[r2SCANh] tetragonal SrMg3SiN4 (I41/a): cell parameter a = 11.494 Å, c lattice constant = 13.513 Å [measured: a = 11.495, c = 13.512 Å (293 K, diffraction)]
[G0W0 from r2SCAN] Tl3PS4 (Pnma), on the r2SCAN+rVV10 structure: calculated minimum direct band gap = 3.12 eV [measured: band gap = 2.2 eV (from P K emission and absorption edges, error 0.3 eV, X-ray emission and absorption)]
[PBE0] monoclinic Ba2V2Te2O11 (P21/m): cell parameter a = 7.586 Å, lattice parameter b = 7.695 Å, c lattice constant = 9.667 Å, ∠(a, c) = 94.07 °
[LAK] ε-iron monosilicide: calculated energy band gap = 0.00 eV [measured: band gap = 0.06 eV (electrical transport)]
[PBE] rock-salt HfN (Fm-3m): longitudinal sound speed cl = 5.86 km/s, S-wave velocity VS = 3.34 km/s, Debye temperature θD = 481 K [measured: Debye temperature = 421 K (B1, calorimetric, computed per mole of metal atoms, not per mole of all atoms, low-temperature specific heat)]
[B3LYP] antifluorite magnesium plumbide, on the r2SCAN structure: calculated minimum direct band gap = 1.05 eV
[HSE06+D3] RbTiO(AsO4) (Pna21): calculated minimum direct band gap = 4.96 eV
[vdW-DF3-opt2] tetragonal MnNi (P4/mmm): cell parameter a = 2.520 Å, c lattice constant = 3.566 Å [measured: a = 2.61, c = 3.49 Å (diffraction)]
[r2SCAN with its own U and V] β-ruthenium tetraphosphide, on the r2SCAN structure: calculated energy band gap = 1.67 eV [measured: band gap = 0.64 eV (h, triclinic, powder, 400 to 550 K, thermal gap, twice the resistivity activation energy, resistivity vs temperature)]
[r2SCAN] buetschliite (K2Ca(CO3)2): heat of formation = -2.17 eV per atom
[r2SCAN] rhombohedral thallium arsenic selenide (R3m): cell parameter a = 10.074 Å, c lattice constant = 7.203 Å [measured: a = 9.8, c = 7.08 Å]
[vdW-DF-cx] tetragonal lanthanum oxytelluride (I4/mmm): heat of formation = -3.11 eV per atom
[PBEsol] chalcopyrite ZnSnP2 (I-42d): mean atomic volume = 22.3 Å³/atom
[revPBE+D3] C14 GdRu2: mean atomic volume = 17.3 Å³/atom
[revPBE] scheelite-type BaMoO4 (I41/a): bulk modulus B = 48 GPa [measured: bulk modulus = 56 GPa (scheelite, high-pressure synchrotron powder X-ray diffraction)]
[LDA] tetragonal Zr2Ga (I4/mcm): net spin moment = 0.00 μB/atom